When zircon-type ScPO4 (I41/amd) is calculated with DFT-PBEsol, the unit-cell edge length a is 6.585 Å, the length of lattice vector c is 5.787 Å, the mass density is 3.704 g cm⁻³, the average nearest-neighbour interatomic distance is 1.646 Å and the average distance between P and its 4 nearest neighbours is 1.545 Å. When it is measured, a = 6.573, c = 5.792 Å (powder X-ray diffraction) and the density is 3.7 g/cm³ (tetragonal).
When Cl substituting for Se (site 2 of 2) in Zn3S2Se (Cm) (1 in 6) is calculated with DFT-PBE, the unit-cell edge length a is 14.52 Å, the b-axis lattice constant is 3.934 Å, the length of lattice vector c is 9.400 Å, the avg. dopant–NN distance (4 neighbors) is 2.603 Å and the relative variation of the volume per atom is 1.279 %.
We ran DFT-PBEsol on substitutional zinc on the gallium site in InGaPAs (R3m) (1 out of 7) and found that its unit-cell edge length a is 4.038 Å, its length of lattice vector c is 20.27 Å, its avg. dopant–NN distance (4 neighbors) is 2.426 Å and its relative variation of the volume per atom is -0.872 %.
We ran DFT (LDA) on a (110) film of RuTi (about 9 Å thick) and found that its unit-cell edge length a is 3.022 Å, its b-axis lattice constant is 4.273 Å, its average nearest-neighbour interatomic distance is 2.557 Å and its vertical height h between the lowest and highest atoms is 6.420 Å.
We ran DFT-r2SCAN on substitutional tungsten on the zirconium site in D023 zirconium trialuminide (I4/mmm) (12.5% W-doped) and found that its unit-cell edge length a is 3.972 Å, its length of lattice vector c is 17.12 Å, its avg. dopant–NN distance (12 neighbors) is 2.843 Å and its relative variation of the volume per atom is -2.017 %.
When Mg substituting for Ga (site 1 of 6) in Ga6N3P2As (P3m1) (16.7% Mg) is calculated with DFT-r2SCAN, the unit-cell edge length a is 3.482 Å, the length of lattice vector c is 18.39 Å, the avg. dopant–NN distance (4 neighbors) is 2.461 Å and the relative variation of the volume per atom is 0.842 %.
When indium(III) fluoride (R-3c) is calculated with DFT-r2SCAN (remark: doubtful), the unit-cell edge length a is 5.298 Å and the length of lattice vector c is 14.60 Å. Experiment gives it a = 5.419, c = 14.43 Å (VF3 type).
We ran DFT-PBEsol on L10 FeNi and found that its unit-cell edge length a is 2.474 Å, its length of lattice vector c is 3.526 Å, its mass density is 8.816 g cm⁻³, its average nearest-neighbour interatomic distance is 2.474 Å and its smallest interatomic separation is 2.474 Å. In the lab, it shows a = 2.533, c = 3.582 Å (tetrataenite, X-ray diffraction). In the lab, FeNi (tetrataenite, P4/mmm) shows a density of 8.275 g/cm³ (calculated from cell).
We ran DFT-PBEsol on substitutional germanium on the nitrogen site (site 5 of 6) in In2Ga3AlN6 (P3m1) (4.17% Ge-doped) and found that its unit-cell edge length a is 3.307 Å, its length of lattice vector c is 16.44 Å, its avg. dopant–NN distance (4 neighbors) is 2.280 Å and its relative variation of the volume per atom is 3.448 %.
We ran DFT-PBEsol on substitutional scandium on the aluminum site in silver aluminum disulfide (P3m1) (1 out of 9) and found that its unit-cell edge length a is 3.527 Å, its length of lattice vector c is 6.722 Å, its avg. dopant–NN distance (6 neighbors) is 2.552 Å and its relative variation of the volume per atom is 1.315 %.
When ordered Mg0.5Hg0.5S (P-4m2) is calculated with DFT-PBEsol, the unit-cell edge length a is 4.113 Å, the length of lattice vector c is 5.654 Å, the mass density is 5.018 g cm⁻³, the average nearest-neighbour interatomic distance is 2.472 Å and the average distance between S and its 4 nearest neighbours is 2.496 Å.
When substitutional zirconium on the scandium site in Sc4Ir7Si6 (Im-3m) (1 out of 8) is calculated with DFT-r2SCAN, the unit-cell edge length a is 8.029 Å, the avg. dopant–NN distance (12 neighbors) is 2.872 Å and the relative variation of the volume per atom is 0.195 %.